crystal, space group, system, theory, remark, result, measured
Ta2YLaO8, No. 3, -, r²SCAN, -, "theoretical direct gap E_g,dir 4.691 eV", -
C6H11NO5, No. 1, 2 GPa, HSE06+D3, -, "theoretical direct gap E_g,dir 6.692 eV", -
CaAgTeBr, R-3m, -, rev-vdW-DF2, -, "theoretical direct gap E_g,dir 1.643 eV", -
Sc3Ga2Al2N7, R3m, +1.2% uniaxial strain along [11-20], r²SCAN0, -, "theoretical direct gap E_g,dir 3.491 eV", -
C4H5BrN2O, No. 2, -, HSE06+D3, -, "theoretical direct gap E_g,dir 5.236 eV", -
W3Se3S2Te, No. 8, -, r²SCAN+rVV10, -, "theoretical direct gap E_g,dir 1.226 eV", -
AlGa3In4As8, No. 115, -, HSE, -, "theoretical direct gap E_g,dir 0.855 eV; median optical transition energy 4.551 eV", -
Bi2MgBa2, No. 36, [010] axis strained uniaxially by -1.6%, HSE, -, "theoretical direct gap E_g,dir 0.942 eV", -
TiMg6S8, No. 225, -, HSE, -, "theoretical direct gap E_g,dir 2.446 eV; median optical transition energy 7.391 eV", -
MgZnS2, P3m1, -, HSE, -, "theoretical direct gap E_g,dir 3.639 eV; m_h* (harmonic average over directions) 0.534 m_e", -
TlNa2PO4, No. 121, -, HSE, -, "theoretical direct gap E_g,dir 4.772 eV", -
KAg3HgC6N6, P312, -, DSH, -, "theoretical direct gap E_g,dir 5.814 eV", -
CS14, No. 166, 1 GPa, r²SCANh, -, "theoretical direct gap E_g,dir 3.460 eV", -
ordered Mg0.25Zn0.75Se, No. 12, -, WC, -, "theoretical direct gap E_g,dir 0.561 eV", -
Au6CsFrSe4, No. 12, "(010) biaxial strain, ε = +1.6%", HSE, -, "theoretical direct gap E_g,dir 2.955 eV; strain energy per atom 0.860 meV per atom; average in-plane stress (σ_xx + σ_yy)/2 (tensile > 0) 0.191 GPa", -
Li8Se3SO16, No. 3, -, GW (G₀W₀@r²SCAN), -, "theoretical direct gap E_g,dir 7.597 eV; median optical transition energy 14.55 eV", -
ZnCu2Br2I2, No. 1, -, HSE, -, "theoretical direct gap E_g,dir 2.889 eV; m_h* (harmonic average over directions) 0.784 m_e; shear modulus (VRH average) 10.67 GPa; E_VRH 27.22 GPa; polycrystalline Poisson's ratio ν (Hill average) 0.276; longitudinal sound velocity v_l (polycrystalline) 2.658 km/s", -
CTe2, Pbcn, -, LDA, -, "theoretical direct gap E_g,dir 1.167 eV", -
ordered Cd0.75Hg0.25S, No. 38, "(010) biaxial strain, ε = +1.5%", DD-PBE0, -, "theoretical direct gap E_g,dir 1.524 eV; median optical transition energy 6.099 eV", -
Sc2Ba2O5, No. 123, -, HLE16, -, "theoretical direct gap E_g,dir 3.107 eV", -
Be4CdSSe4, No. 160, -, HSE, -, "theoretical direct gap E_g,dir 2.350 eV", -
Ba2ZnSbBi, No. 36, -, r²SCAN, -, "theoretical direct gap E_g,dir 0.337 eV", -
ordered Sn0.25Ge0.75O2, No. 12, [100] axis strained uniaxially by +1%, GLLB-SC, -, "theoretical direct gap E_g,dir 3.190 eV", -
hexaindium heptasulfide, No. 11, [010] axis strained uniaxially by +1.6%, CAM-B3LYP, "doubtful: the run may have ended in a false, metastable or unconverged electronic or spin state", "theoretical direct gap E_g,dir 3.411 eV", "unstrained In6S7 (P21/m): band gap = 0.64 eV (single crystal, electrical conductivity and Hall coefficient against temperature)"